formula & space group & system & theory & remark & result & experiment \\
\hline
HfCaN$_{2}$ & I4$_{1}$/amd & - & PBEsol & - & single-crystal elastic constant C44 44.41 GPa; Poisson's ratio (Voigt–Reuss–Hill average) 0.288; longitudinal sound speed in the polycrystalline material 6.085 km s⁻¹; polycrystalline shear wave velocity 3.320 km s⁻¹; Debye temperature Θ$_{D}$ from the average sound velocity 473.5 K & - \\
C$_{14}$H$_{12}$N$_{2}$O$_{4}$ & P$\bar{1}$ & external pressure of 3 GPa & GLLB-SC & doubtful & CBM effective mass 4.43 m0 & - \\
C10H6Br2AgI4N2 & P-1 & at 3 GPa & HSE06+D3(BJ) & - & calculated band-gap energy 0.0 eV & - \\
Rh4Au2Ni5 & P-1 & - & MACE-MPA-0 (machine-learned potential) & - & K$_{0}$ 190 GPa & - \\
Sr$_{3}$N$_{2}$ & C2/m & uniaxial [100] strain of +3% & PET-OMat-S (machine-learned potential) & - & mean atomic volume 22 A^3/atom & - \\
RuRbO$_{2}$ & C2/c & external pressure of 1.5 GPa & r²SCAN & - & mean atomic volume 19 A^3/atom & - \\
CdPb$_{2}$S$_{3}$ & Amm2 & - & SevenNet-0 (machine-learned potential) & without LO-TO splitting & highest phonon wavenumber at q = 0 (without LO–TO splitting) 257 cm-1 & - \\
SnCaO$_{3}$ & P4/mbm & - & r²SCAN & - & CBM effective mass 0.30 m0 & - \\
Ti$_{2}$SiN & R$\bar{3}$m & - & PET-MAD-S 1.6 (machine-learned potential) & without LO-TO splitting & highest phonon wavenumber at q = 0 (without LO–TO splitting) 586 cm-1 & - \\
NaSn2As2 & R-3m & - & PBEsol & - & calculated band-gap energy 0.0 eV & band gap 0 eV (metallic, no gap) \\
Ba$_{4}$PTe$_{2}$Br & I4/mmm & - & PBEsol & - & G$_{H}$ 16.77 GPa; E$_{Hill}$ 42.59 GPa; single-crystal elastic constant C11 77.97 GPa; single-crystal elastic constant C12 9.91 GPa; single-crystal elastic constant C13 12.19 GPa & - \\
Sn$_{2}$Ba & Pnma & - & r²SCAN & - & mean atomic volume 37 A^3/atom & Sn2Ba (P-3m1): volume 34.65 Å³/atom (293 K, diffraction) \\
Ga$_{2}$ZnIr$_{2}$Co$_{2}$Mn & P4mm & - & r²SCAN & - & density 12.44 g/cm3; mean nearest-neighbour distance 2.516 Å; a-axis length 4.168 Å; unit-cell parameter c 5.855 Å; average distance from the Mn site to its 14 nearest neighbors 2.718 Å & - \\
1T-VTe2 & P-3m1 & no spin & LDA (VWN) & doubtful: it includes the strain energy of another functional's geometry & energy relative to the solution obtained from ferromagnetic initial spins -21.80 meV per V atom & - \\
Ag2Se & Cmcm & - & HSE06 & - & K$_{0}$ 22 GPa & - \\
Ni$_{2}$CdBr$_{6}$ & P$\bar{3}$1m & - & LDA & - & mean atomic volume 23 A^3/atom & - \\